Formula  Space group  System  Functional  Result  expt.
Hf3ZnO  Cmcm  -  DFT (PBEsol)  E_f -1.19 eV per atom  -
Ba2BiSbO6  Cm, #8  -  DFT (PBEsol)  volume 15.7 Å³ per atom  Ba2BiSbO6 (R-3): volume 15.66 Å³/atom (diffraction)
YMnFeSi2  F222, #22  pressure: 6 GPa  DFT (PBEsol)  magnetization M 0.50 μB/atom  -
Ga2HfO5  Cmcm, #63  -  SevenNet-l3i5 (machine-learned potential)  bulk modulus B0 145 GPa  -